Simulation summary

LiAgHgI4 in P222 by at 0 K, r²SCAN => largest clamped electro-optic coefficient 11.72 pm/V, clamped Pockels figure of merit n³r maximised over direction 108.3 pm/V, max. n³r^S/ε (ε parallel to the field) 13.33 pm/V
NiCu2Zn in P4/mmm by DFT (r2SCAN) => intrinsic resistivity at 300 K 4 μΩ cm
ZrSn2 in Fddd by DFT (r2SCAN) => volume per atom 23 A^3/atom
Cs3BiTeO6 in R3m by hybrid DFT (HSE06) => net magnetic moment μ 0.0 μ_B/atom
LiMg2TcN4 in Pnma by hybrid DFT (HSE06) => theoretical band-gap energy 3.1 eV
Re2O3NF2 in Pmmm by r²SCAN+rVV10 => width of the transparency window above the lowest plasmon 0.04 eV, width of the spectral range with hyperbolic behavior 1.50 eV, CIELAB chroma 20, perceptual lightness L* 68, colour coordinate a* 10, b* 17
ThVB4 in Cmmm by DFT (r2SCAN) => bulk modulus B_0 210 GPa
NaSnP in P63mc by r²SCAN+rVV10 => density 3.80 g cm⁻³, ΔE vs. competing phases -40 meV atom⁻¹, atomisation energy per atom 3.11 eV/atom
LiMgPdIn in F-43m by DFT (r2SCAN) => net magnetic moment μ 0.0 μ_B/atom
AuPO3 in C2221 by vdW-DF3-opt2 => density 6.00 g cm⁻³, ΔE vs. competing phases 57 meV atom⁻¹
ZnPt(CN)4 in P-42m by hybrid DFT (HSE06) => theoretical band-gap energy 3.5 eV
SrPt3Ga2 in P6/mmm by PBEsol with the coupling to phonons => linear specific heat coefficient 4.45 mJ/(mol K²)
LiZnVS4 in I-4 by r²SCAN+rVV10 => ΔH_f -0.9 eV/atom
BaMg2Au2 in I4/mmm by DFT (r2SCAN) => ΔH_f -0.7 eV/atom
ScAl2N3 in Cmc21 by DFT (r2SCAN) => net magnetic moment μ 0.0 μ_B/atom
K2Ti3O7 in Aem2, gap: G0W0 by the Bethe-Salpeter equation (on r²SCAN's bands) => BSE binding energy of the lowest singlet exciton 1.785 eV, energy of the first bright exciton relative to the lowest singlet exciton 0.000 meV, splitting between the lowest singlet and the first non-dark singlet 0.000 meV, total oscillator strength density of the lowest-lying bright exciton 0.20 per nm³, oscillator strength of the first bright exciton along its strongest polarization direction 0.6 per nm³
Tl2CuI3 in Cmcm, without spin polarization by r²SCAN+rVV10 => density 6.54 g cm⁻³, atomisation energy per atom 2.71 eV/atom
P4O7S in P1 by r²SCAN+rVV10 => net magnetic moment μ 0.0 μ_B/atom
AgGaSiSe4 in I-4 by DFT (r2SCAN) => density 4.85 g cm⁻³, atomisation energy per atom 3.46 eV/atom [lab value: AgGaSiSe4 (orthorhombic): density = 5.003 g/cm³ (180 K, calculated from X-ray cell)]
RbSbS2 in C2/c by hybrid DFT (HSE06) => theoretical minimum direct energy gap 2.47 eV
ZrSi2 in Cmcm by r²SCAN+rVV10 => density 4.90 g cm⁻³, ΔE vs. competing phases -15 meV atom⁻¹, atomisation energy per atom 5.89 eV/atom, N(E_F) 0.21 per eV per atom [lab value: density = 4860 kg/m³, or 4.86 g/cm³ (orthorhombic)]
RbAgHfTe3 in Cmcm by r²SCAN+rVV10 => volume per atom 31 A^3/atom [lab value: RbAgHfTe3 (P21/m): volume = 31.51 Å³/atom (diffraction)]
BaYCuSe3 in Cmcm by hybrid DFT (HSE06) => theoretical minimum direct energy gap 2.08 eV
Ba2(NO3)(OH)3 in P-62m by DFT (r2SCAN) => electronic dielectric constant 2.78